GaAlN2 (P3m1) (P3m1 order with 12% unlike pairs) was studied in DFT-PBE, where its total energy minus that of the P3m1 configuration in which 25% of pairs are unlike equals -0.750 meV per atom.

Within DFT-PBEsol, Al1 Ba2 O6 Ta1 (Fm-3m, #225) is found to have a B_0 of 175 GPa.

C1 Ti1 W1 (P3m1, #156) (pressure: 5 GPa) was studied in DFT-PBEsol, where its lowest zone-center optical phonon frequency (negative if imaginary) equals 190.8 cm⁻¹.

Si4 Ta1 Ti2 W1 (Pmm2, #25) (+1% biaxial strain parallel to (100)) was studied in DFT-PBEsol, where its mean atomic volume equals 15.0 Å³ per atom.

Within DFT-PBE, CuAlCr4S8 (F-43m) (at 9 GPa) is found to have a magnetic moment per atom of 0.85 μ_B/atom.

Bi1 Li2 Nb1 O6 (Fm-3m, #225) was studied in revTPSS (remark: doubtful), where its harmonic average of the effective mass of holes over crystal directions equals 1.565 m_0.

Mo1 S1 Se1 (P-6m2, #187) was studied in DFT (LDA), where its calculated band gap E_g equals 0.66 eV. Measurements on Mo1 S1 Se1 (P3m1) find an optical gap of 1.68 eV (film, 1 layer, photoluminescence).

Within MACE-MPA-0 (machine-learned potential), C1 O4 Si1 (Cmmm, #65) (remark: doubtful: it relaxed to a cell whose proportions differ from the given one's by over 8%) is found to have a lowest zone-center optical phonon frequency (negative if imaginary) of -526.2 cm⁻¹.